Simulation summary

With r²SCAN, we obtain for LaNi₂Si (lanthanum nickel silicide) (space group R3̄m) a lattice parameter a of 3.987 Å, a lattice constant c of 15.10 Å, a D_calc of 6.815 g cm⁻³, an average distance from each atom to its closest neighbor of 2.509 Å and a shortest interatomic distance of 2.349 Å. Experimentally, it has a = 4.026, c = 15.066 Å (SrCu2Ga type, rhombohedral, single crystal, 300 K, hexagonal setting, single-crystal XRD). With GGA-PBE, we obtain for Al₂H₃P₃O₉ (space group P6₃/m) a lattice parameter a of 8.042 Å and a lattice constant c of 7.192 Å. Experimentally, it has a = 7.876, c = 7.124 Å (291 K, diffraction). Calculations on Hf2ZrC3 (space group Immm) with GGA-PBEsol yield a lattice parameter a of 3.276 Å, a b lattice parameter of 4.632 Å, a lattice constant c of 9.830 Å, a D_calc of 10.78 g cm⁻³, an average distance from each atom to its closest neighbor of 2.311 Å and a shortest interatomic distance of 2.309 Å. With GGA-PBEsol, we obtain for TiSiGe (space group C2/m) a lattice parameter a of 13.74 Å, a b lattice parameter of 3.577 Å, a lattice constant c of 7.231 Å, a D_calc of 5.555 g cm⁻³, an average distance from each atom to its closest neighbor of 2.510 Å and a lattice parameter β (conventional cell) of 90.03 degrees. Calculations on Pb2SnSe3 (space group C2/m) with LDA yield a lattice parameter a of 22.01 Å, a b lattice parameter of 4.235 Å, a lattice constant c of 7.343 Å and a lattice parameter β (conventional cell) of 109.4 degrees. With GGA-PBEsol, we obtain for Al₂Cu intermetallic (space group P3̄m1) a lattice parameter a of 2.843 Å and a lattice constant c of 6.159 Å. With GGA-PBE, we obtain for In substituting for Si (site 3 of 3) in Pt4GeSi3 (space group Pm) (8.33% In) a lattice parameter a of 5.737 Å, a b lattice parameter of 3.667 Å, a lattice constant c of 6.099 Å, a mean distance between the dopant and its 8 nearest neighbours of 2.773 Å and a ΔV/V (per-atom volumes) of 1.791 %. With GGA-PBE, we obtain for γ-copper(I) bromide (space group F4̄3m) a lattice parameter a of 5.724 Å, a D_calc of 5.081 g cm⁻³, an average distance from each atom to its closest neighbor of 2.478 Å and a shortest interatomic distance of 2.478 Å. When it is measured, a = 5.68 Å (cubic) and the density is 5.05 g/cm³. Calculations on Hf2Ta2NbC5 (space group Cm) with r²SCAN yield a lattice parameter a of 5.554 Å, a b lattice parameter of 3.206 Å and a lattice constant c of 13.21 Å. With GGA-PBE, we obtain for Mn₂SiGe (space group P2₁) a lattice parameter a of 4.610 Å, a b lattice parameter of 4.608 Å, a lattice constant c of 4.614 Å, a D_calc of 7.138 g cm⁻³, an average distance from each atom to its closest neighbor of 2.328 Å and a lattice parameter β (conventional cell) of 90.77 degrees. Calculations on SnGe₂O₆ (space group C2) with r²SCAN yield a lattice parameter a of 9.162 Å, a b lattice parameter of 4.933 Å, a lattice constant c of 5.856 Å, a D_calc of 4.517 g cm⁻³, an average distance from each atom to its closest neighbor of 1.769 Å and a lattice parameter β (conventional cell) of 90.03 degrees. Calculations on GeSi₂ (space group P3m1) with r²SCAN yield a lattice parameter a of 3.898 Å and a lattice constant c of 9.523 Å. With GGA-PBEsol, we obtain for SiO₂ (silica) (space group P6₃22) a lattice parameter a of 5.064 Å and a lattice constant c of 8.602 Å. In the lab, it shows a = 5.05, c = 8.26 Å (LHP tridymite, high-temperature phase, listed with 400 C). With r2SCAN+rVV10, we obtain for a Br dopant on a Te site (Br(Te)) (site 2 of 4) in SnGe₄STe₄ (space group R3m) (with 25% bromine) a lattice parameter a of 4.249 Å, a lattice constant c of 50.13 Å, a mean distance between the dopant and its 3 nearest neighbours of 2.989 Å and a ΔV/V (per-atom volumes) of -2.462 %. Calculations on NbW₂MoSi₈ (niobium tungsten molybdenum silicide) (space group Cmmm) with r²SCAN yield a lattice parameter a of 4.561 Å, a b lattice parameter of 7.896 Å and a lattice constant c of 9.118 Å. Calculations on In₅P₃Sb₂ (space group R3m) with r²SCAN yield a lattice parameter a of 4.356 Å, a lattice constant c of 53.59 Å, a D_calc of 5.150 g cm⁻³, an average distance from each atom to its closest neighbor of 2.626 Å and a shortest interatomic distance of 2.552 Å.